First-principles data

Formula; Space group; Case; Method; Remark; Result; measured
zinc-blende CdS(110) surface; F-43m; film 10.5 angstroms in thickness; DFT-PBE; -; electron affinity (EA) 4.42 eV; CdS (P63mc): electron affinity = 4.5 eV (n-type)
CoCu(10-10) surface; P-3m1; film 8.6 angstroms in thickness; MACE-MPA-0 (machine-learned potential); -; surface energy γ 1.78 J/m2; -
Ga5AlN4As2; P3m1; Se_{N} (site 2 of 4), substitution level 1/12; DFT-PBEsol; -; calculated energy of the lowest unoccupied state relative to the highest occupied state 0.000 eV; -
rutile RuO2; -; -; DFT-PBEsol; doubtful: it includes the strain energy of another functional's geometry; heat of formation -1.10 eV per atom; formation enthalpy = -72.8 kcal/mol (298 K)
Pb3Si2GeCl18; R32; -; DFT (LDA); -; average electron effective mass 4.03 m₀; -
Cs2PdI6(100) surface; I4/mmm; film 17.7 angstroms in thickness; DFT-r2SCAN; -; surface energy γ 0.13 J/m2; -
Si3Ge; P-4m2; -; WC; doubtful: it includes the strain energy of another functional's geometry; enthalpy of mixing ΔH_mix with respect to pure Fd-3m silicon and Fd-3m germanium 9.372 meV/atom; -
C14 YOs2; P63/mmc; La substituting for Y, 1 in 12; MACE-MPA-0 (machine-learned potential); -; substitution energy E_sub 0.85 eV; -
α-Ti; P63/mmc; (0001) surface, 18.6 Å film; DFT (LDA); -; DOS within ~0.2 eV of EF 1.423 states/eV per atom; -
4H-PbI2; P63mc; sheet, 3 layers; r2SCAN+D3(BJ); -; valence band maximum below the vacuum level 6.52 eV; -
SnO2(110) surface; I-42d; film 6.2 angstroms in thickness; DFT-PBE; -; valence band maximum below the vacuum level 7.69 eV; SnO2 (rutile, P42/mnm): ionisation energy = 8.5 eV
GeSiO4; C222_1; N_{O} (site 1 of 2), substitution level 1/16; MACE-MPA-0 (machine-learned potential); -; substitution energy E_sub 4.88 eV; -
rock-salt MgO; -; -; DFT-PBE; -; "calculated largest energy gap near the Fermi level 4.490 eV; calculated energy of the lowest unoccupied state relative to the highest occupied state 4.490 eV"; band gap = 7.8 eV (rock-salt, approximate)
Mn2PtNi5; P4/mmm; neutral V_{Ni} (next to 4 Mn and 8 Ni), supercell size: 32 atoms; DFT-PBEsol; -; "DOS within ~0.4 eV of EF 1.029 states/eV per atom; degree of spin polarisation around EF 13.19 %; net spin magnetic moment per cell 36.62 Bohr magnetons; largest atomic spin magnetic moment 3.191 Bohr magnetons"; -
HfSnO4; P2_1/m; -; DFT (LDA); -; "lattice parameter a 5.835 Å; lattice constant b 3.419 Å; c-axis lattice parameter 7.121 Å; mass density 9.018 g/cm³; average nearest-neighbor distance 2.034 Å; conventional-cell β 110.6 deg"; -
YIrCoSi2; I-4m2; (100) surface, 9.9 Å film; DFT-PBEsol; doubtful: it includes the strain energy of another functional's geometry; surface energy γ 2.34 J/m2; -
Al3GaSb4; P-43m; -; PET-OMAD-S (machine-learned potential); -; K0 47 GPa; -
NbWC2(110) surface; P4/mmm; film 4.4 angstroms in thickness; optB86b-vdW; doubtful: it includes the strain energy of another functional's geometry; surface energy γ 1.62 J/m2; -
WTiRu2O8; Cmm2; F_{O} (site 1 of 4), F doping level: 3.12%; DFT (LDA); doubtful: the average over energy may be far from the value at the Fermi level itself, and can even change the other way; DOS within ~0.4 eV of EF 0.368 states/eV per atom; -
rutile-type ZrO2(100) surface; P4_2/mnm; film 9.8 angstroms in thickness; SCAN; doubtful: it includes the strain energy of another functional's geometry; surface energy γ 1.34 J/m2; ZrO2 (amorphous): mean surface energy = 0.5 J/m² (surface in air, drop solution calorimetry)
MgZnSSe(11-20) surface; P3m1; film 8.1 angstroms in thickness; DFT-r2SCAN; -; electron affinity (EA) 3.19 eV; -
Cd2Hg2SeTe3; P3m1; -; PET-OMat-S (machine-learned potential); -; "G_Hill 13.02 GPa; E_Hill 34.76 GPa; elastic tensor component C11 53.78 GPa; elastic tensor component C12 29.11 GPa; elastic tensor component C13 22.18 GPa; elastic tensor component C33 60.97 GPa"; -
211 MAX phase Nb2AlC(10-10) surface; -; film 10.8 angstroms in thickness; DFT-PBE; -; surface energy γ 2.81 J/m2; -
CdZnSe2; P3m1; (11-20) surface, 6.3 Å film; PBE+D3(BJ); -; valence band maximum below the vacuum level 5.89 eV; -